Calculated properties

HSE06 predicts that a neutral Se vacancy (5-fold site) in Ba3MgLa3Se8 in R-3m (30-atom cell) has a DOS near E_F (about ±0.4 eV) of 0.348 states/eV per atom. HISS gives a neutral Zn-on-Al antisite in Ag3Zn3Al in P63/m (28 atoms per supercell) (remark: doubtful) a DOS near E_F (about ±0.4 eV) of 0.185 states/eV per atom. PBEsol predicts that a Mn-for-Al substitution in CsCl-type ruthenium aluminide (1 out of 16) (remark: doubtful) has a total magnetic moment per cell of 2.271 μB. LDA predicts that the Co2Cu5 (11-20) surface in R-3m (5.0 Å thin film) (remark: doubtful: it includes the strain energy of another functional's geometry) has a specific surface energy of 2.82 J m⁻². r2SCAN predicts that the Cd2Zn3S5 (100) surface in C2 (8.8 Å thin film) has an E_vac − E_CBM of 4.20 eV. HISS predicts that the strontium zinc oxide (10-10) surface in P3121 (6.5 Å thin film) has a computed lowest direct bandgap of 4.093 eV. Experimentally, SrZnO2 (Pnma) has a band gap of 3.95 eV (nanostructure, optical absorption edge). r2SCAN gives Zr5C4N in Immm a formation energy from the elements of -1.30 eV atom⁻¹. MACE-MPA-0 (machine-learned potential) predicts that a neutral native Li interstitial in LiTl2GaF6 in P-3m1 (30-site supercell, all Δμ = 0 relative to the elemental phases) has a formation enthalpy of -1.56 eV. CAM-B3LYP gives an In-for-Y substitution in Y3ScO6 in R-3 (1 out of 12) a computed largest energy gap near the Fermi level of 8.693 eV and a computed highest occupied to lowest unoccupied eigenvalue gap of 8.693 eV. PBEsol predicts that Au substituting for Pt in SrPt4Ge12 in Im-3 (25% Au) (remark: doubtful: the average over energy may be far from the value at the Fermi level itself, and can even change the other way) has a DOS near E_F (about ±0.4 eV) of 0.437 states/eV per atom. r2SCAN gives a neutral Fe-on-Ta antisite in K3Ta2FeO9 in P-3m1 (30-site supercell, all Δμ = 0 relative to the elemental phases) a formation enthalpy of 8.33 eV. HSE06 gives the (11-20) surface of NbCu2 in P6/mmm (6.4 Å film) a DOS near E_F (about ±0.2 eV) of 0.616 states/eV per atom.